Ba2PtO3 (Immm) was studied in DFT-HSE06, where its volume equals 17.5 Å³ per atom. orthorhombic K$_{24}$Ir$_{8}$O$_{33}$ (Fmm2) was studied in DFT-r2SCAN, where its volume equals 17.6 Å³ per atom. orthorhombic TlV$_{8}$Se$_{14}$S$_{2}$ (Pmm2) was studied in DFT-r2SCAN, where its volume equals 25.7 Å³ per atom. Mo5Re (P21/m) was studied in DFT-r2SCAN, where its volume equals 15.5 Å³ per atom. cubic Co$_{2}$P (Fm-3m) was studied in DFT-r2SCAN, where its volume equals 11.1 Å³ per atom. When Co2P (Pnma) is measured, the volume is 10.92 Å³/atom (diffraction). Within DFT-r2SCAN, BeCoAlO4 (Pnma) is found to have a volume of 8.1 Å³ per atom. tetragonal Ca$_{3}$Al$_{2}$Hf$_{2}$SiO$_{12}$ (I4$_{1}$22) was studied in DFT-r2SCAN, where its volume equals 12.0 Å³ per atom. Within r2SCAN+rVV10, triclinic GdPd$_{15}$PSe$_{31}$ (P1) is found to have a volume of 22.2 Å³ per atom. Within DFT-r2SCAN, LaRu (Cmcm) is found to have a volume of 26.0 Å³ per atom. Within DFT-r2SCAN, orthorhombic Ba$_{2}$MoO$_{5}$ (Pna2$_{1}$) is found to have a volume of 15.5 Å³ per atom. monoclinic TlInBr$_{3}$ (P2$_{1}$/c) was studied in r2SCAN+rVV10, where its volume equals 34.9 Å³ per atom. Within r2SCAN+rVV10, tetragonal Na$_{2}$Pd$_{5}$SiI$_{2}$Br$_{2}$ (I4/mmm) is found to have a volume of 22.8 Å³ per atom. Within r2SCAN+rVV10, triclinic CdIn$_{10}$SnTe$_{12}$Se$_{6}$ (P1) is found to have a volume of 33.8 Å³ per atom. Within r2SCAN+U, layered LiFeO$_{2}$ is found to have a volume of 9.2 Å³ per atom. tetragonal NaLi$_{2}$Sc$_{4}$W$_{3}$Mo$_{2}$Co$_{2}$ (P4/mmm) was studied in DFT-PBEsol, where its volume equals 18.3 Å³ per atom. Within r2SCAN+rVV10, orthorhombic SnNb$_{5}$S$_{12}$ (Pmma) is found to have a volume of 20.1 Å³ per atom.